First-principles data

formula, symmetry, case, expt., theory, remark, result
Fe2CoPd, R3m, -, -, RPBE, -, magnetic moment 1.90 μB/atom
SiGe, I-4m2, -, -, DFT-PBE, -, a-axis length 3.961 Å; c-axis lattice parameter 27.97 Å; theoretical density 3.811 g/cc; mean nearest-neighbour distance 2.412 Å; smallest separation between any silicon atom and another atom 2.386 Å
ordered PbZr0.5Ti0.5O3, P4mm, -, -, RPBE, doubtful: it includes the strain energy of another functional's geometry, enthalpy of formation -2.16 eV/atom
MnZn3, P4/mmm, -0.8% biaxial strain in the (001) plane, "unstrained MnZn3 (α): ordered moment 2.5 μB (for Mn, neutron diffraction)", DFT-PBE, -, density of states N(E) averaged over approximately E_F ± 0.4 eV 0.424 states/eV per atom; largest atomic spin magnetic moment 2.637 μB
ordered In0.25Ga0.75N, P3m1, -, "In0.25Ga0.75N (alloy, wurtzite, P63mc): band gap 2.71 eV (film, spectroscopic ellipsometry)", PBE0@PBE, -, theoretical lowest direct band-gap energy E_dir 2.509 eV
ZnGeN2, R3m, -1% [0001] uniaxial strain, -, DFT-PBEsol, -, lowest optical-branch frequency at the BZ center (negative for an imaginary mode) 119.7 1/cm
AgMnTlO3, Pnma, -, -, PBE+U, -, volume 17.8 A^3/atom
Bi2Te2Se, -, "2D sheet, ε_biax = +1.5% in plane", -, PBE+D3, -, orientationally averaged effective hole mass (harmonic average) 0.633 mₑ; E_strain 3.579 meV per atom; average in-plane stress (tensile positive) 1.140 N/m
Li8GeO6, P63cm, +1% uniaxial strain along [1-100], -, HSE06@PBE, -, theoretical bandgap 5.39 eV
ordered GaTe0.5S0.5, Fmmm, -, -, DFT-PBEsol, -, theoretical bandgap 0.00 eV
WTaCuAl5, P4/mmm, -, -, EAM (force field), without LO-TO splitting, ω_max(Γ) 302 1/cm
chalcopyrite CuGaS2, -, "(100) biaxial strain, ε = +1.2%", unstrained CuGaS2 (I-42d): volume 18.75 Å³/atom (diffraction), DFT-r2SCAN, -, volume 18.8 A^3/atom
ordered Cd0.5Hg0.5ClBr, P21/m, "ordering with P21/m symmetry, 67% of pairs unlike", -, PET-OMAD-S+D3(BJ) (machine-learned potential), -, ΔE relative to the P21/m ordered structure (0% unlike pairs) -0.063 meV per atom
Zr, Fm-3m, -, "Zr (hcp, P63/mmc): bulk modulus 94.9 GPa", PET-MAD-S 1.6 (machine-learned potential), -, compression modulus 73 GPa
ordered W0.5Mo0.5S1.5Se0.5, P3m1, "+2.4% (0001) biaxial strain, out-of-plane dimension fixed", -, LAK, -, orientationally averaged effective hole mass (harmonic average) 0.655 mₑ
ordered Sn0.5Ge0.5, F-43m, -, -, DFT-PBE, -, a-axis length 6.221 Å; theoretical density 5.278 g/cc; mean nearest-neighbour distance 2.694 Å; distance from germanium to the closest atom in its first coordination shell 2.694 Å; maximum first-shell Ge–neighbour separation r_max 2.694 Å
ordered LiTa0.5Nb0.5O3, R3, "(0001) biaxial strain, ε = -1%", -, DFT-PBEsol, -, orientationally averaged effective hole mass (harmonic average) 1.998 mₑ; E_strain 1.807 meV per atom; average in-plane stress (tensile positive) -2.371 GPa
AsP, -, "2D sheet, ε_biax = -0.75% in plane", -, PBE+D3, -, theoretical lowest direct band-gap energy E_dir 0.643 eV
ordered Hf0.5Ti0.5O2, P21/c, -, "Hf0.5Ti0.5O2 (orthorhombic, Pbcn): optical gap 3.42 eV (film, annealed, indirect allowed transition, XPS Hf:Ti 0.38:0.62, optical absorption)", r²SCANh, -, theoretical bandgap 3.46 eV
InBP2, P3m1, -, -, PET-MAD-S 1.6 (machine-learned potential), without LO-TO splitting, ω_max(Γ) 706 1/cm
CsCNTe, Pnma, -, -, DFT-PBEsol, -, electron effective mass m* 0.90 mₑ
ordered Cs0.5Li1.5S, P-3m1, -, -, WC, -, theoretical lowest direct band-gap energy E_dir 2.822 eV
Zr4AlN3, P63/mmc, -, -, PET-OMat-S (machine-learned potential), -, compression modulus 171 GPa
Li2VO3, Cc, spins ferromagnetic, -, r²SCANh, -, theoretical bandgap 1.25 eV
NbSi2, I4/mmm, on the lattice of MoSi2, -, DFT-PBE, without LO-TO splitting, ω_max(Γ) 386 1/cm
HfNbC2, P4/mmm, -, -, DFT-PBE, -, compression modulus 267 GPa
rock-salt CrN, Fm-3m, -, "ordered moment 2.4 μB (for Cr, in the orthorhombic phase below the Néel point, by neutron diffraction)", DFT (LDA), not the ground state, density of states N(E) averaged over approximately E_F ± 0.2 eV 0.983 states/eV per atom; spin polarization ratio near the Fermi energy 34.73 %; largest atomic spin magnetic moment 1.346 μB
TaNbO5, P2/m, sheared by +3.38% between the [010] and [100] axes, -, PET-MAD-S 1.6 (machine-learned potential), -, E_strain 0.211 meV per atom; shearing stress 1.833 GPa
YTaS2, R-3m, -, -, DFT-PBE, -, theoretical bandgap 0.00 eV
ScTlSe2, R-3m, -2.4% [0001] uniaxial strain, -, PET-OMat-S (machine-learned potential), without LO-TO splitting, ω_max(Γ) 251 1/cm
MgMn2Se3, Cmcm, "(001) biaxial strain, ε = -1.5%", -, DFT-PBE, -, magnetic moment 0.00 μB/atom
RuPtCu2Al8, C2, -, -, revPBE, -, volume 15.8 A^3/atom